* NiTe (space group R-3m), -1% uniaxial strain along [1-100]: r2SCAN+D3(BJ) a-axis lattice constant 3.790 Å, c 19.91 Å, crystal density 7.447 g/cm^3, average nearest-neighbor distance ⟨dNN⟩ 2.465 Å, minimum first-shell coordination distance d_min of Te 2.465 Å, maximum distance from Te to its first-shell neighbors 2.519 Å; vs measured: unstrained NiTe (NiAs type, P63/mmc): density 8.37 g/cm³ (X-ray density, X-ray powder diffraction)
* LaHgO6I (space group P312): MACE-MPA-0 (machine-learned potential) elastic stiffness coefficient c44 34.26 GPa, Hill-averaged Poisson ratio 0.377, polycrystalline longitudinal sound velocity 4.384 km s⁻¹, vt (polycrystal) 1.946 km s⁻¹, elastic Debye temperature θD 263.2 K
* Ga4NP2As (space group Pm): DFT-r2SCAN calculated band gap 0.00 eV
* VAg (space group Pmma): MS-B86bl (remark: doubtful: it includes the strain energy of another functional's geometry) E_form 0.36 eV atom⁻¹
* HgZnTe2 (space group P-4m2), -3% biaxial strain in the (001) plane: DFT-r2SCAN ΔE vs. the undeformed cell 10.35 meV/atom, mean in-plane stress σ∥ (positive = tensile) -1.742 GPa
* MgCdAs4 (space group F222), 1 + 1 superlattice: PET-OMat-S (machine-learned potential) average lattice thermal conductivity at 300 K 2.391 W/m-K, average lattice thermal conductivity of the isotopically pure crystal at 300 K 2.408 W/m-K
* Sb2GaP3 (space group R3): DFT-PBEsol E_form 0.16 eV atom⁻¹
* MgCdPb2P4 (space group I-4): PET-OMat-S+D3(BJ) (machine-learned potential) E_form 0.05 eV atom⁻¹
* BaSc2Zn2 (space group Cmmm): DFT-r2SCAN crystal density 4.393 g/cm^3, average nearest-neighbor distance ⟨dNN⟩ 2.921 Å, a-axis lattice constant 4.195 Å, b-axis length 17.56 Å, c 3.675 Å, mean Sc-site bond distance (CN = 6) 2.852 Å
* KNaPb2Br6 (space group R3), +2.4% uniaxial strain along [1-100]: PET-OMat-S+D3(BJ) (machine-learned potential) mean atomic volume 35.4 Å³ per atom
* Sc2Te3 (space group P-3m1): r2SCAN+rVV10 mean atomic volume 30.8 Å³ per atom; vs measured: Sc2Te3 (Fddd): volume 29.41 Å³/atom (298 K, diffraction)
* Mg2AuAg (space group Fm-3m), started as I4/mmm: DFT-HSE06 calculated band gap 0.00 eV
* MgSeS (space group Cm): DFT-r2SCAN crystal density 3.312 g/cm^3, average nearest-neighbor distance ⟨dNN⟩ 2.365 Å, average distance from Se to the nearest atom 2.240 Å, average distance from S to the nearest atom 2.240 Å
* ZnHgS2 (space group Pmn2_1), -1.5% biaxial strain in the (001) plane: Stillinger-Weber (force field) mean atomic volume 24.4 Å³ per atom
* ScPdAs (space group F-43m): DFT-PBEsol (remark: doubtful) εs 21.8
* Cu2InGaSe4 (space group I-4): GW (G0W0 from PBEsol) calculated band gap 1.89 eV
* Be2C3 (space group Pnnm), +1.2% uniaxial strain along [010]: DFT-r2SCAN (remark: without LO-TO splitting) ω_max(Γ) 1873 cm-1
* infinite-layer CaCuO2: MACE-MPA-0 (machine-learned potential) highest phonon frequency at q = 0 for the cell used in the calculation 564.5 cm-1
* emplectite CuBiS2, -2.4% uniaxial strain along [001]: DFT-r2SCAN maximum distance from Bi to its first-shell neighbors 2.680 Å, mean strain normal to the load axis 0.842 %
* Sc2ZrN3 (space group Immm): BEEF-vdW mean atomic volume 11.7 Å³ per atom
* Cu2Al2S3O (space group Pm): DFT-PBEsol elastic Debye temperature θD 401.4 K
* WMoPt4 (space group P4/mmm): PBEsol+DMFT largest paramagnetic-state d-shell local moment at long times 0.108 μB, maximum instantaneous local moment of a d shell 1.772 μB, quasiparticle mass enhancement factor m*/mb 1.037
* Cu2HgSiSe3S (space group Cm): DFT-HSE06 directionally averaged hole effective mass (harmonic mean) 0.325 m0, energy of mixing ΔE_mix (reference states: Cu2HgSiS4 and Cu2HgSiSe4, both in space group I-42m) 3.171 meV/atom
* CdPb5Se6 (space group C2/m): DFT-PBEsol (remark: doubtful) direction-averaged optical dielectric constant 20.37, polarization-averaged long-wavelength refractive index 4.513
* sphalerite ZnTe, +1.5% uniaxial strain along [111], other dimensions held: DFT-r2SCAN ΔE vs. the undeformed cell 1.875 meV/atom, stress along the uniaxial loading direction (positive for tension) 1.382 GPa
* TaNbSiGe (space group Pmm2): AM05 E_form -0.34 eV atom⁻¹
* Cu2CdSiSe3Te (space group Cm): PET-OMat-S (machine-learned potential) arithmetic mean of the Voigt and Reuss shear moduli 22.43 GPa, aggregate Young's modulus Y (VRH) 59.32 GPa, Hill-averaged Poisson ratio 0.323, polycrystalline longitudinal sound velocity 3.989 km s⁻¹, vt (polycrystal) 2.042 km s⁻¹, elastic Debye temperature θD 234.8 K
* SiGeO4 (space group Cc), +1.6% biaxial strain in the (001) plane, other dimensions held: DFT-r2SCAN (remark: without LO-TO splitting) ω_max(Γ) 1120 cm-1
* WPt2 (space group Immm), -2.25% uniaxial strain along [100]: DFT-HSE06 lowest Γ-point phonon frequency excluding acoustic modes (imaginary reported as negative) 113.5 cm-1
* CaP4 (space group P21/c): PET-MAD-S 1.6 (machine-learned potential) bulk modulus B 50 GPa
* CuInPbTe3Se (space group P1): DFT-r2SCAN (remark: without LO-TO splitting) ω_max(Γ) 190 cm-1
* LuTaC2 (space group R-3m): PET-OMat-S (machine-learned potential) elastic stiffness coefficient c44 179.6 GPa, Hill-averaged Poisson ratio 0.201, polycrystalline longitudinal sound velocity 5.942 km s⁻¹, vt (polycrystal) 3.637 km s⁻¹, elastic Debye temperature θD 513.6 K